Within r²SCAN, the neutral $\mathrm{Vac_{O}}$ defect in BiTi$_8$O$_7$ [Cmmm, orthorhombic] is found to have a total magnetic moment change ΔM upon vacancy formation of 0.31 Bohr magnetons.

Within r²SCAN, double perovskite Bi$_2$NiMnO$_6$ [P2$_1$/c, monoclinic] (remark: with spin-orbit coupling) is found to have a decomposition energy (negative if stable) of 41 meV/atom.

Y7Al2Te2 [Imm2] was studied in r²SCAN, where its volumetric mass density equals 4.90 g cm⁻³, its decomposition energy (negative if stable) equals 22 meV/atom, its cohesive energy E$_c$ equals 4.45 eV per atom and its D(E$_F$) equals 0.46 per eV per atom.

In the lab, NiWO4 (P2/c) shows an ordered moment of 2.25 μB (single crystal, for Ni, single-crystal neutron diffraction). Within r2SCAN+U+rVV10, wolframite NiWO$_4$ is found to have a maximum magnetic moment on an individual atom of 1.70 Bohr magnetons, a saturation magnetic polarisation J$_s$ of 0.00 T and an energy by which FM order is favored over the best competing order of -8 meV per magnetic atom.

Within r²SCAN, ordered Cu$_2$Sn$_{0.5}$Ge$_{0.5}$ [Cmcm, orthorhombic] is found to have a volumetric mass density of 8.57 g cm⁻³, a decomposition energy (negative if stable) of 34 meV/atom, a cohesive energy E$_c$ of 3.75 eV per atom and a D(E$_F$) of 0.33 per eV per atom.

Heusler Co2MnGa [Fm-3m] was studied in r²SCAN, where its incompressibility equals 192 GPa.

Within HSE06 with spin-orbit coupling where it matters, averaged at 300 K, over all directions, Ag3PS4 [Pmn21] is found to have a direction-averaged hole mass from HSE06 of 0.96 mₑ.

Within r²SCAN, CdNb$_2$O$_6$ [Pbcn, orthorhombic] is found to have a formation energy of the most stable exchange antisite pair of 1.91 eV.